DFT results

Q: What does PBEsol+U give for AlBa4FeNb2O12 (Amm2)?
A: The largest on-site spin moment is 4.220 Bohr magnetons.

Task: estimate the r2SCAN result for strontium manganese nickel fluoride (SrMnNiF7) (C2).
Answer: largest on-site spin moment 3.750 Bohr magnetons

Q: What does LDA+U give for an ultrathin sheet of ClINi (isotropic in-plane strain of -0.5%)?
A: The largest on-site spin moment is 1.480 Bohr magnetons.

Task: estimate the r2SCAN result for copper iron tin sulfide (Cu2FeSnS4) (Fmm2).
Answer: largest on-site spin moment 3.103 Bohr magnetons

Task: estimate the r2SCAN result for Ba2NiWO6 (Fm-3m).
Answer: largest on-site spin moment 1.667 Bohr magnetons
Experimentally, it has an ordered moment of 2.3 μB (perovskite, for Ni, neutron diffraction).

Q: What does PBE give for scandium iron selenide (Sc2FeSe4) (Fd-3m)?
A: The largest on-site spin moment is 3.218 Bohr magnetons.

Task: estimate the HSE06 result for Cr2AlNbSe6 (R3) (-0.75% biaxial strain in the (0001) plane).
Answer: largest on-site spin moment 3.015 Bohr magnetons

Task: estimate the LDA result for manganese chloride (MnCl2) (C2/m) (shear strain of +3% between the [010] and [100] directions).
Answer: largest on-site spin moment 4.258 Bohr magnetons, strain energy per atom 1.264 meV atom⁻¹ and σ_shear 0.658 GPa

Q: What does WC give for cadmium manganese oxide (Cd2Mn3O8) (C2/m)?
A: The largest on-site spin moment is 2.737 Bohr magnetons.

Task: estimate the PBE result for lutetium cobalt nickel boride (Lu2CoNi2B6) (Cmmm).
Answer: largest on-site spin moment 0.000 Bohr magnetons

Task: estimate the r2SCAN result for hafnium zirconium vanadium oxide (Hf2ZrVO8) (Cmmm) (-3.6% (001) biaxial strain).
Answer: largest on-site spin moment 0.988 Bohr magnetons and mean in-plane stress σ∥ (positive = tensile) -14.66 GPa

Task: estimate the PBEsol result for zincochromite (Cr2O4Zn) (-1.2% (001) biaxial strain) (remark: not the ground state).
Answer: largest on-site spin moment 2.384 Bohr magnetons, strain energy per atom 2.275 meV atom⁻¹ and mean in-plane stress σ∥ (positive = tensile) -3.158 GPa

Task: estimate the PBE result for PbNdZnTaO6 (F-43m) (at 15 GPa).
Answer: largest on-site spin moment 2.971 Bohr magnetons

Q: What does PBEsol give for rhombohedral BiFeO3 (R3c) (7.5 GPa)?
A: The largest on-site spin moment is 3.617 Bohr magnetons.
As measured, BiFeO3 (rhombohedrally distorted perovskite, R3c) at ambient pressure has an ordered moment of 4.11 μB (single crystal, for Fe).

Task: estimate the PBEsol result for cadmium manganese telluride (CdMnTe2) (Cmmm) (+2% (100) biaxial strain).
Answer: largest on-site spin moment 4.440 Bohr magnetons

Task: estimate the rSCAN result for calcite-type BFeO3 (R-3c) (collinear AFM, moments changing sign from one (0001) plane to the next).
Answer: largest on-site spin moment 4.104 Bohr magnetons
In experiments on BFeO3 (R-3c), the ordered moment is 4.7 μB (for Fe, at 77 K).